Benchmark for C5H8N2O (P-1)

### Volume
| source | value | notes |
|---|---|---|
| expt. | 9.76 Å³/atom | 293 K, diffraction |
| r²SCAN+rVV10 | 8.55 Å³/atom | calculated |